Calculated properties

TiGe2S2O4 (P1) by SevenNet-l3i5 (machine-learned potential) => heat of formation -1.49 eV per atom
LiTaO3 (P4/mbm) by DFT (LDA) => heat of formation -2.94 eV per atom [experiment: LiTaO3 (rhombohedral, R3c): formation enthalpy -1416 kJ/mol (powder, 298 K, oxide melt solution calorimetry with thermochemical cycle)]
L12 Fe3Ni by DFT-PBEsol => heat of formation 0.05 eV per atom
TaVWN3 (Amm2) by optB86b-vdW (remark: doubtful: it includes the strain energy of another functional's geometry) => heat of formation -1.02 eV per atom
NbMo2TaS8 (Imm2) by MACE-MPA-0 (machine-learned potential) (remark: doubtful: it includes the strain energy of another functional's geometry) => heat of formation -0.92 eV per atom
InLiMn2O4 (Pmm2) by rSCAN (remark: doubtful: it includes the strain energy of another functional's geometry) => heat of formation -1.92 eV per atom
NbMo2WS8 (Imm2) by PBE+D3(BJ) => heat of formation -1.03 eV per atom
InGa5PAs5 (P3m1) by PET-OMAD-S (machine-learned potential) => heat of formation -0.28 eV per atom